DFT results

Task: estimate the r2SCAN meta-GGA result for Cu4Ge2Hf3 [P-62m, #189] (under uniaxial strain of +3.6% in the [11-20] direction).
Answer: V/N 15.6 Å³ per atom

Task: estimate the PET-OMat-S (machine-learned potential) result for Ga2AlP2N [P3m1].
Answer: V/N 17.6 Å³ per atom

Task: estimate the SevenNet-0 (machine-learned potential) result for ordered Ge1.5Si1.5N4 [R-3m, #166].
Answer: formation energy -0.50 eV per atom

In the lab, unstrained Fe3Y (R-3m) shows an ordered moment of 1.77 μB (polycrystal, for Fe, 2 K, mean over Fe sites).
Q: What does GGA-PBEsol give for Fe3Y [R-3m, #166] ((0001) biaxial strain, ε = -2%)?
A: The density of states N(E) averaged over approximately EF ± 0.4 eV is 1.049 states/eV per atom, the degree of spin polarisation around EF is -12.11 %, the highest spin magnetic moment among all atomic sites is 1.834 μ_B, the energy difference ΔE with respect to the unstrained lattice is 8.015 meV atom⁻¹ and the mean in-plane stress σ∥ (positive = tensile) is -4.487 GPa.

Task: estimate the rigid-ion Morse (force field) result for SrCaZr2O6 [I-42m].
Answer: V/N 13.7 Å³ per atom

In the lab, WSSe (P3m1) shows an optical gap of 1.9 eV (film, 1 layer, 0 K, photoluminescence).
Task: estimate the HSE06@PBE result for 2H-WSSe [P63mc].
Answer: calculated bandgap 1.24 eV

Q: What does GGA-PBEsol give for Bi3Sb2Te5 [R-3m] (at 4.5 GPa)?
A: The lattice parameter a is 4.718 Å, the unit-cell parameter c is 44.47 Å, the crystal density is 8.764 g/cc, the ⟨dNN⟩ is 3.094 Å, the min. Sb–1NN distance is 3.064 Å and the d_max from Sb to its first coordination shell is 3.085 Å.

Task: estimate the PET-OMAD-S (machine-learned potential) result for LuNi2B2C [I4/mmm].
Answer: V/N 10.3 Å³ per atom

Q: What does rev-vdW-DF2 give for MoSSe [P-3m1]?
A: The compression modulus is 53 GPa.

Task: estimate the GGA-PBEsol result for CaO6PbSnZr [F-43m, #216] (remark: doubtful).
Answer: electron effective mass 0.39 m_e

Task: estimate the GGA-PBEsol result for AlCuNiRu [P4mm, #99] (under uniaxial strain of -1% in the [001] direction).
Answer: V/N 12.0 Å³ per atom

Q: What does PET-OMAD-S (machine-learned potential) give for ordered Ge0.75Si0.25 [P-6m2, #187] (under uniaxial strain of +1% in the [0001] direction)?
A: The lowest Γ-point phonon frequency excluding acoustic modes (imaginary reported as negative) is 51.60 cm^-1.

Task: estimate the r2SCAN meta-GGA result for Ge4S2SeTe [Pm, #6].
Answer: harmonic mean of the directional hole effective masses 0.290 m_e

Q: What does PBE+D3(BJ) give for ordered W0.75Mo0.25S2 [P-6m2, #187] ((0001) biaxial strain, ε∥ = -4.5%, ε⊥ = 0)?
A: The energy difference ΔE with respect to the unstrained lattice is 74.12 meV atom⁻¹ and the mean in-plane stress σ∥ (positive = tensile) is -16.49 GPa.

Q: What does PET-MAD-S 1.6 (machine-learned potential) give for CdMg3STe3 [Pmm2, #25] (remark: without LO-TO splitting)?
A: The highest phonon wavenumber at q = 0 (without LO–TO splitting) is 320 cm^-1.

Task: estimate the rigid-ion Morse (force field) result for TiSiO4 [P2] (+3% uniaxial strain along [001], other dimensions held).
Answer: energy difference ΔE with respect to the unstrained lattice 3.187 meV atom⁻¹ and uniaxial stress (+ tensile, − compressive) 2.284 GPa